H3C–Si(μ-O)Si(NH)–SH dimer unit by VASP (PBE, initial state) -> N 1s binding energy shift -0.16 eV, ΔE_B(Si 2p) of the right atom 0.81 eV
GaN: GaN with 1 C and 1 Mg added, and 2 Ga and 1 N removed, in charge state −2, structure 14e34b by our DFT code (PBEsol) -> net change in energy since the start 1.06 eV
Ag-Hg-Zn compound Ag3HgZn in P3m1 by r2SCAN -> magnetic moment 0.00 Bohr magnetons per atom
leiteite (ZnAs2O4) by r2SCAN+D4 -> calculated electronic band gap 4.00 eV
BiICl2 in C2/m by r2SCAN -> average electron effective mass 0.73 m_0
cubic BaTiO3 in Pm-3m, compare: structure by LDA -> volume V calculated within the local density approximation (LDA) 12.18 Å3/atom, formation energy in the local density approximation -3.505 eV per atom [expt.: volume 12.89 Å³/atom (diffraction); BaTiO3 (P4mm): formation enthalpy -394.8 kcal/mol, or -3.424 eV/atom]
AgGaTeS in I2_12_12_1 by r2SCAN+rVV10 -> mass per unit volume 5.55 g/cc, E_coh per atom 3.37 eV per atom
Lu-Sc-Co-Ni compound LuScCo2Ni2 in Imm2 by r2SCAN -> maximum local magnetic moment 1.43 μB, magnetization 0.31 T, absolute DOS spin polarization at E_F 46 %, energetic preference for ferromagnetism over the lowest-lying alternative ordering 10 meV per magnetic atom
Si: silicon with 2 O and 2 P added, and 2 Si removed, in charge state +1, structure 9be7f8 by our DFT code (PBEsol) -> net change in energy since the start -1.66 eV
LaSBr in P2_1/c by TASK -> calculated TASK band gap indirectness (E_dir − E_g) 0.02 eV
Np-Al compound NpAl2 in Fd-3m by PBEsol -> ΔE(f → empty bands) in the Hubbard-I limit 0.2 eV
SiMe3(NHMe), 240 °C by B3LYP-D3(BJ) energies with OrbMol vibrations in transition-state theory -> common logarithm of the selectivity for the oxide surface 8.84
(In, Sb)-codoped Si (N_In = 10^18 cm⁻³, N_Sb = 10^19.8 cm⁻³, T_growth = 900 °C) by our DFT code (r2SCAN) (remark: in holes, at the solubility limit) -> log₁₀ of the upper limit on doping in cm⁻³ 7.089
MgO: MgO with 1 B, 1 C and 1 H added, and 1 O removed, in charge state +2, structure ee559f by our DFT code (PBEsol) -> net change in energy since the start -2.12 eV
B-V2O5 by r2SCAN+rVV10 -> formation energy from the elements -2.48 eV per atom [expt.: V2O5 (Pmmn): formation enthalpy -1551.3 kJ/mol (298 K)]
Ba2Ru2HgAs2 (barium ruthenium mercury arsenide) in Amm2 by r2SCAN+rVV10 -> calculated electronic band gap 0.00 eV